DFT results

formula & space group & system & experimental value & theory & cell volume per atom [Å3/atom] \\
\hline
ZnAl intermetallic & P4/nmm, #129 & - & - & r2SCAN meta-GGA & 15.1 \\
Zr4Fe7Si & Pnnm & - & - & r2SCAN meta-GGA & 14.9 \\
SrFeIr$_3$In$_2$Ge$_4$ & Cm, #8 & - & - & r2SCAN meta-GGA & 18.9 \\
Sr$_2$Pt$_2$In intermetallic & C2/c, #15 & - & volume 24.86 Å³/atom (diffraction) & r2SCAN+rVV10 & 24.8 \\
CsNbWO$_5$F$_2$ & P1, #1 & - & - & r2SCAN+rVV10 & 16.1 \\
potassium platinum gallium germanide (KPtGa$_4$Ge$_2$) & P4/mmm, #123 & - & - & r2SCAN+rVV10 & 19.5 \\
monoclinic Ga2S3 & Cc & - & volume 21.34 Å³/atom (294 K, diffraction) & r2SCAN meta-GGA & 22.0 \\
hafnium indium boride (Hf$_5$In$_2$B$_8$) & P-6m2, #187 & - & - & r2SCAN meta-GGA & 12.5 \\
iron monoboride & I4$_1$/amd, #141 & - & FeB (Pnma): volume 8.23 Å³/atom (300 K, diffraction) & r2SCAN meta-GGA & 8.2 \\
yttrium cobalt gallium boride (Y$_{12}$Co$_{35}$GaB$_{24}$) & Cmmm, #65 & - & - & r2SCAN meta-GGA & 10.8 \\
TiTaW$_3$Cd intermetallic & P4/nmm, #129 & - & - & DFT (PBEsol) & 16.7 \\
Sr$_2$Rh$_3$ intermetallic & Cmce, #64 & - & - & r2SCAN meta-GGA & 22.5 \\
Mg3Nb2O8 & Cmce & - & - & r2SCAN meta-GGA & 12.0 \\
GdSc$_{23}$Te$_{12}$Se$_{24}$ & Pmm2, #25 & - & - & r2SCAN+rVV10 & 26.8 \\
LiCa$_2$LaSeS$_3$ & Pnma, #62 & - & - & r2SCAN meta-GGA & 24.3 \\
ZrIn$_{26}$ intermetallic & I4/mmm, #139 & - & - & DFT (PBEsol) & 24.9 \\
Mn3Bi2S2 & I213 & - & - & r2SCAN meta-GGA & 22.3 \\
Nb$_4$KrF$_{22}$ & P-1, #2 & - & - & r2SCAN+rVV10 & 15.6 \\
ErZnAl intermetallic & P6$_3$mc, #186 & - & - & r2SCAN meta-GGA & 19.9 \\
scandium aluminum carbide (Sc$_2$Al$_2$C$_3$) & R-3m, #166 & no spin & - & r2SCAN meta-GGA & 12.1 \\
PbMg$_4$Zn$_{14}$Sn$_3$Te$_2$O$_{32}$ & C2, #5 & - & - & HSE06 hybrid DFT & 11.5 \\
Zr$_2$Ru$_4$PbSn intermetallic & P4/mmm, #123 & - & - & r2SCAN meta-GGA & 17.0 \\
IrLa$_2$I$_2$ & R$\bar{3}$m & - & - & r2SCAN meta-GGA & 36.0 \\
sodium titanium nitride (Na$_3$Ti$_{14}$N$_{18}$) & P-31m, #162 & - & - & r2SCAN meta-GGA & 10.4 \\